{"compound": "La2MnAlO6", "space_group": "P4/mmm", "method": "vdW-DF-cx", "largest spin moment on one atom [μB]": 3.088}
{"compound": "Ge2NI", "system": "isolated sheet", "method": "HSE06@PBE", "theoretical smallest direct gap [eV]": 1.518}
{"compound": "BeHgZn2Te4", "space_group": "C2", "system": "+2.4% (001) biaxial strain, out-of-plane dimension fixed", "method": "PBE+D3(BJ)", "mean electron mass [m_e]": 0.08}
{"compound": "P2Te3", "space_group": "Pnma", "system": "(100) biaxial strain, ε = -1%", "method": "PBE+D3(BJ)", "remark": "doubtful: the gap is so narrow that the bands may be crossed or inverted", "theoretical smallest direct gap [eV]": 0.291}
{"compound": "Ag2Hg", "space_group": "P6/mmm", "method": "PW91", "density of states within about 0.2 eV of the Fermi level [states/eV per atom]": 0.323}
{"compound": "K2Si2O5 (dipotassium disilicate)", "space_group": "I41/a", "method": "PET-OMAD-S (machine-learned potential)", "volume [Å³/atom]": 16.4, "expt.": "K2Si2O5 (Cc): volume 15.15 Å³/atom (150 K, diffraction)"}
{"compound": "W2Co2CuAl3", "space_group": "Pmmm", "system": "(100) biaxial strain, ε = -1.5%", "method": "EAM (force field)", "remark": "doubtful: it relaxed to a cell whose proportions differ from the given one's by over 8%", "energy relative to the unstrained cell [meV/atom]": 2.231, "mean in-plane stress, positive in tension [GPa]": -1.654}
{"compound": "zinc-blende AlAs", "space_group": "F-43m", "method": "WC", "remark": "without LO-TO splitting", "top optical phonon [cm-1]": 354, "expt.": "highest zone-centre phonon 363 cm⁻¹ (zinc blende, Raman)"}
{"compound": "AgGaCl4 (silver tetrachlorogallate)", "space_group": "C2/m", "method": "MACE-MPA-0+D3(BJ) (machine-learned potential)", "bulk modulus [GPa]": 19}
{"compound": "AgLi7O4", "space_group": "Cm", "system": "at the lattice parameters of NaLi7O4", "method": "GGA-PBEsol", "remark": "doubtful", "hole mass (harmonic mean over directions) [m_e]": 3.825}
{"compound": "AgAu3Cu2Sn2", "space_group": "Pm", "system": "(001) biaxial strain, ε = +3%", "method": "GGA-PBE", "volume [Å³/atom]": 18.9}
{"compound": "CuCdS2", "space_group": "P-4m2", "method": "LDA", "volume [Å³/atom]": 19.8}
{"compound": "wurtzite AlSb", "space_group": "P63mc", "system": "+0.5% biaxial strain in the (11-20) plane", "method": "r2SCAN+D4", "volume [Å³/atom]": 29.4, "expt.": "unstrained AlSb (F-43m): volume 28.86 Å³/atom (diffraction)"}
{"compound": "Ba2LaNbS6", "space_group": "C2/m", "system": "(001) biaxial strain, ε = +0.8%", "method": "GGA-PBE", "theoretical band gap [eV]": 0.77}
{"compound": "ZrSn2GeSi2N8", "space_group": "Pm", "system": "under uniaxial strain of -1.5% in the [001] direction", "method": "GGA-PBE", "mean electron mass [m_e]": 0.30}
{"compound": "Pb2HfTiO6", "space_group": "Pmm2", "system": "(001) biaxial strain, ε = +1%", "method": "HSE06", "theoretical smallest direct gap [eV]": 3.660}
{"compound": "GeF2 (germanium(II) fluoride)", "space_group": "Pnma", "system": "under uniaxial strain of +1.5% in the [010] direction", "method": "rev-vdW-DF2", "lattice constant a [Å]": 8.311, "lattice constant b [Å]": 5.390, "lattice constant c [Å]": 4.308, "density [g/cm³]": 3.808, "mean distance to the nearest neighbour [Å]": 1.903, "shortest distance from F to its first shell of neighbours [Å]": 1.856, "expt.": "unstrained GeF2 (orthorhombic, P212121): density 3.64 g/cm³ (298 K)"}
{"compound": "ZnSnO3 (zinc tin trioxide)", "space_group": "P2/c", "system": "(001) biaxial strain, ε = -2%", "method": "GGA-PBE", "remark": "without LO-TO splitting", "top optical phonon [cm-1]": 672}
{"compound": "Mo2SSe2Te", "space_group": "P3m1", "system": "(0001) biaxial strain, ε = -1.5%", "method": "rSCAN", "theoretical smallest direct gap [eV]": 1.425}
{"compound": "Ga2Al4As3Sb3", "space_group": "Cm", "system": "(100) biaxial strain, ε = +0.75%", "method": "GGA-PBEsol", "remark": "doubtful", "hole mass (harmonic mean over directions) [m_e]": 0.128}
{"compound": "Cd3S2Se", "space_group": "Cm", "system": "-0.75% biaxial strain in the (100) plane", "method": "LDA", "mean electron mass [m_e]": 0.08}
{"compound": "ScGaN2", "space_group": "R-3m", "method": "GGA-PBE", "mean electronic relative permittivity": 8.843}
{"compound": "ordered GeS0.5Se0.5", "system": "isolated sheet, ε_biax = +4.8% in plane", "method": "GGA-PBE", "energy relative to the unstrained cell [meV/atom]": 23.31, "mean in-plane stress, positive in tension [N/m]": 1.727}
{"compound": "cubic barium zirconium oxide", "space_group": "Pm-3m", "method": "LDA", "theoretical smallest direct gap [eV]": 3.283, "expt.": "smallest direct gap 5.3 eV (cubic perovskite, Γ-Γ)"}